## LaAu3InAl (P2/m)
PET-OMat-S (machine-learned potential) results
mean atomic volume: 21.5 Å³ per atom

## Al1 F4 Rb1 (Pmmn)
r2SCAN results
mean atomic volume: 13.6 Å³ per atom
experiment: volume = 13.63 Å³/atom (diffraction)

## LiRhGa2 (Fm-3m)
PBE results
mean atomic volume: 14.1 Å³ per atom
experiment: volume = 13.55 Å³/atom (diffraction)

## Pt3 S5 Se1 (P3m1)
rev-vdW-DF2 results
mean atomic volume: 18.6 Å³ per atom

## Al5 As3 Ga1 P3 (Cm)
GFN1-xTB (tight binding) results
mean atomic volume: 21.7 Å³ per atom

## Co4GeSi3 (R3), +1% uniaxial strain along [0001]
LDA results
mean atomic volume: 10.8 Å³ per atom

## Cd1 Hg1 S2 (P3m1), (0001)-plane biaxial strain: +1.5%
PET-OMAD-S (machine-learned potential) results
mean atomic volume: 25.4 Å³ per atom

## CoSb6Te2 (P-62m)
LDA results
mean atomic volume: 25.1 Å³ per atom

## rock-salt SnTe (Fm-3m)
PBE results
mean atomic volume: 32.6 Å³ per atom
experiment: volume = 31.45 Å³/atom (diffraction)

## TiO2 (P3121), +3.6% biaxial strain in the (0001) plane
Buckingham (force field) results
mean atomic volume: 21.6 Å³ per atom
experiment: unstrained TiO2 (P42/mnm): volume = 10.41 Å³/atom (diffraction)

## Al1 B3 N4 (Imm2), under an applied pressure of 1.5 GPa
PET-MAD-S 1.6+D3(BJ) (machine-learned potential) results
mean atomic volume: 9.4 Å³ per atom

## Co2Si (P63/mmc), at 6 GPa
r2SCAN results
mean atomic volume: 10.1 Å³ per atom
experiment: Co2Si (Pnma) at ambient pressure: volume = 10.89 Å³/atom (diffraction)

## In2GaAl4As7 (Imm2)
PET-OMAD-S (machine-learned potential) results
mean atomic volume: 24.3 Å³ per atom

## Ta4CN3 (Pm-3m)
PBE results
mean atomic volume: 10.9 Å³ per atom

## Al1 Cd1 In1 O4 (R3m)
r²SCAN+D3(BJ)-ATM results
mean atomic volume: 12.1 Å³ per atom

## Al1 Fe1 Nb1 (Cm)
PBE results
mean atomic volume: 14.5 Å³ per atom

## Ni1 Pd2 Pt1 Si4 (Pm), (001)-plane biaxial strain: +0.75%
LDA results
mean atomic volume: 13.9 Å³ per atom

## As3 In5 P2 (R3m)
GFN1-xTB (tight binding) results
mean atomic volume: 27.4 Å³ per atom

## In3 Sb1 (Pmm2), (100)-plane biaxial strain: -2.4%
PBEsol results
mean atomic volume: 25.8 Å³ per atom

## Mo1 S4 W1 (P-6m2), +2.4% [0001] uniaxial strain
LDA results
mean atomic volume: 17.4 Å³ per atom

## Pt1 Zn2 (Fm-3m)
LDA results
mean atomic volume: 16.2 Å³ per atom

## ScTaP2 (P-3m1), +1% biaxial strain in the (0001) plane
PET-MAD-S 1.6 (machine-learned potential) results
mean atomic volume: 17.7 Å³ per atom

## TaNbC2 (R-3m), -1.5% biaxial strain in the (0001) plane
PET-MAD-S 1.6 (machine-learned potential) results
mean atomic volume: 11.1 Å³ per atom

## Co3 Pt1 S2 Si1 (R-3m), under an applied pressure of 20 GPa
PET-OMat-S (machine-learned potential) results
mean atomic volume: 12.0 Å³ per atom